- cubic GeTe in Fm-3m: LDA atomic volume 25.5 Å3/atom [measured: volume 27.27 Å³/atom (diffraction)]
- IrAgO<sub>3</sub> in Fd-3m: MACE-MPA-0 (machine-learned potential) atomic volume 13.0 Å3/atom
- SnGeSi<sub>2</sub>O<sub>8</sub> in Cmm2, -3% biaxial strain in the (001) plane: LAK atomic volume 8.9 Å3/atom
- ordered CdS<sub>0.5</sub>Se<sub>0.5</sub> in Cm, Cm order with 56% unlike pairs: PET-OMAD-S (machine-learned potential) atomic volume 26.4 Å3/atom
- In<sub>3</sub>Al<sub>2</sub>As<sub>2</sub>Sb<sub>3</sub> in Imm2, -2% uniaxial strain along [001]: PBE atomic volume 30.9 Å3/atom
- Ca2CuO2Cl2 in I4/mmm, +1.2% biaxial strain in the (001) plane: PET-OMAD-S (machine-learned potential) atomic volume 15.7 Å3/atom [measured: unstrained Ca2CuO2Cl2 (I4/mmm): volume 15.99 Å³/atom (diffraction)]
- SrZrPd<sub>2</sub>Bi<sub>2</sub> in R3m, -1% uniaxial strain along [1-100]: PBEsol atomic volume 24.8 Å3/atom
- LiAgCl<sub>2</sub> in P4/mmm: PBE atomic volume 20.4 Å3/atom
- In4AlGa3N7As in Pm: PBE atomic volume 14.9 Å3/atom
- FePO<sub>3</sub> in R3m: PBEsol atomic volume 12.5 Å3/atom
- TiNb<sub>3</sub>Co<sub>8</sub> in P-4m2, -1.5% biaxial strain in the (001) plane: PBE atomic volume 12.4 Å3/atom
- GaP in P-6m2: PET-MAD-S 1.6 (machine-learned potential) atomic volume 17.4 Å3/atom [measured: GaP (F-43m): volume 20.24 Å³/atom (diffraction)]
- PdAu<sub>7</sub> in Cmmm: PBEsol atomic volume 16.9 Å3/atom
- cinnabar (HgS) in P3<sub>2</sub>21: PET-MAD-S 1.6+D3(BJ) (machine-learned potential) atomic volume 23.9 Å3/atom [measured: volume 23.55 Å³/atom (diffraction)]
- rock-salt KBr in Fm-3m: r²SCAN atomic volume 35.7 Å3/atom [measured: volume 35.94 Å³/atom (diffraction)]
- MnCoNi<sub>6</sub> in P4/mmm, +3% biaxial strain in the (001) plane: PBE atomic volume 11.5 Å3/atom
- TiNb<sub>3</sub>O<sub>8</sub> in Immm, at 16 GPa: PBEsol atomic volume 10.7 Å3/atom
- CsPbBr<sub>3</sub> in Amm2, -1.2% uniaxial strain along [010]: LDA atomic volume 36.7 Å3/atom [measured: unstrained CsPbBr3 (Pnma): volume 39.66 Å³/atom (293 K, diffraction)]
- TiW in Cmmm, +1.5% uniaxial strain along [010]: EAM (force field) atomic volume 16.9 Å3/atom
- ordered Ga<sub>0.75</sub>Al<sub>0.25</sub>P in P-4m2: PBEsol atomic volume 20.2 Å3/atom
- Hg4SSeTe2 in P3m1: PBE atomic volume 32.9 Å3/atom
- ordered GeS<sub>0.5</sub>Se<sub>1.5</sub> in C2: SevenNet-0 (machine-learned potential) atomic volume 28.3 Å3/atom
- Ir<sub>2</sub>CoAl<sub>3</sub> in C2/m, -1.2% uniaxial strain along [010]: SevenNet-0 (machine-learned potential) atomic volume 13.1 Å3/atom
- In<sub>2</sub>PN in P3m1, at 1 GPa: AM05 atomic volume 20.4 Å3/atom